Simulation summary

| Formula | Symmetry | System | Functional | Remark | Result | expt. |
|---|---|---|---|---|---|---|
| HfFe$_{2}$F$_{8}$ | I$\bar{4}$2m | (110) facet, d$_{slab}$ = 3.5 Å | PBEsol+U | doubtful: the run may have ended in a false, metastable or unconverged electronic or spin state | electron affinity 5.08 eV | - |
| C16 CuAl$_{2}$ | - | - | LDA (VWN) | - | density of states within about 0.4 eV of the Fermi energy 0.339 states/eV per atom | - |
| SnCuAg$_{2}$Se$_{4}$ | I$\bar{4}$2m | neutral selenium on the tin site, 32-atom supercell, referenced to the pure elements | r²SCAN+SOC | doubtful: it includes the strain energy of another functional's geometry | energy of formation 2.39 eV | - |
| RhMnTe | F$\bar{4}$3m | (110) facet, d$_{slab}$ = 10.7 Å | r²SCAN | - | magnetization M 1.35 μB/atom | - |
| SnZnCu$_{2}$Se$_{4}$ | I$\bar{4}$2m | - | M06-SX | - | calculated energy separation between the highest filled and lowest empty states 0.902 eV | - |
| GaIrY | Pnma | scandium-on-yttrium substitution, substitution level 1/8 | r²SCAN | - | substitution energy 0.14 eV | - |
| double perovskite La$_{2}$MgGeO$_{6}$ | - | tin-on-magnesium substitution, substitution level 1/4 | HSE | - | substitution energy 6.89 eV | - |
| Cu$_{2}$Ni$_{5}$Co$_{3}$ | P3m1 | - | HSE12s | - | density of states within about 0.4 eV of the Fermi energy 0.344 states/eV per atom; largest on-site spin moment 2.269 μ_B | - |
| HgAlBSnO$_{6}$ | R3 | - | r²SCAN | - | m$_{e}$* 0.34 m_0 | - |
| Li$_{2}$TeS$_{3}$ | P2$_{1}$/c | (010) facet, d$_{slab}$ = 5.7 Å | r²SCAN | - | electron affinity 3.60 eV | - |
| NbSn2TeS3Se2 | Cm | - | r²SCAN+D3(BJ) | - | density ρ 5.240 g cm⁻³; mean nearest-neighbour distance 2.576 Å; cell length a 14.07 Å; unit-cell parameter b 3.661 Å; c-axis lattice parameter 9.009 Å; lattice angle β of the conventional cell 103.4 deg | - |
| SnFr$_{2}$I$_{4}$ | - | slab model of the (100) surface, thickness t ≈ 12 Å (ordered-cell indices) | HISS | - | calculated smallest direct gap 2.040 eV | - |
| GeTe | P4/m | (110) facet, d$_{slab}$ = 13.8 Å | r²SCAN | - | valence band maximum below the vacuum level 4.48 eV | - |
| CsHSe | P$\bar{1}$ | neutral interstitial hydrogen, 36-atom supercell, referenced to the pure elements | LDA | doubtful: it includes the strain energy of another functional's geometry | energy of formation 1.20 eV | - |
| Ta$_{3}$MgB$_{8}$ | P6/mmm | - | rev-vdW-DF2 | - | density of states within about 0.4 eV of the Fermi energy 0.239 states/eV per atom | - |
| Mg4RhCu | I422 | (100) surface, 9.5 Å film | PET-MAD-S 1.6 (machine-learned potential) | - | surface energy σ 1.37 J m⁻² | - |
| AuKRbP | Amm2 | carbon-on-phosphorus substitution (4-fold site), substitution level 1/8 | HSE | - | calculated largest gap near E$_{F}$ 0.937 eV; calculated energy separation between the highest filled and lowest empty states 0.937 eV; cell spin magnetic moment 1 μ_B; largest on-site spin moment 0.371 μ_B | - |
| powellite (MoCaO$_{4}$) | - | chromium-on-molybdenum substitution, substitution level 1/4 | mBEEF | - | calculated largest gap near E$_{F}$ 2.628 eV; calculated energy separation between the highest filled and lowest empty states 2.628 eV | undoped MoCaO4 (I41/a): band gap 4.76 eV (single crystal, optical absorption edge) |
| 2Ha-TaSe$_{2}$ | - | copper-on-tantalum substitution, substitution level 1/8 | r²SCAN+D3(BJ) | - | density of states within about 0.4 eV of the Fermi energy 0.467 states/eV per atom | - |
| CdAg$_{2}$GeS$_{4}$ | I$\bar{4}$2m | - | HSE | - | calculated smallest direct gap 1.663 eV | CdAg2GeS4 (Pna21): band gap 2.32 eV (UV/vis/NIR diffuse reflectance) |
| RbK5P2 | P3m1 | (11-20) surface, 8.5 Å film | PET-OMAD-S (machine-learned potential) | - | surface energy σ 0.22 J m⁻² | - |
| Bi$_{3}$SbS$_{3}$Te$_{3}$ | Cm | iodine-on-sulfur substitution (next to 3 Bi), substitution level 1/9 | rVV10 | - | cell length a 7.451 Å; unit-cell parameter b 4.349 Å; c-axis lattice parameter 19.88 Å; mean dopant-site bond length (CN = 3) 3.283 Å; relative variation of the volume per atom 3.963 % | - |
| Mn$_{2}$MgO$_{8}$ | - | rhenium-on-manganese substitution in a sheet, substitution level 1/6 | HISS | doubtful | valence band maximum below the vacuum level 10.17 eV | - |
| V$_{2}$NiF$_{12}$ | P$\bar{1}$ | two-dimensional (2D) nanosheet, 1-layer-thick film | r²SCAN | doubtful: it includes the strain energy of another functional's geometry | formation enthalpy -2.81 eV/atom | - |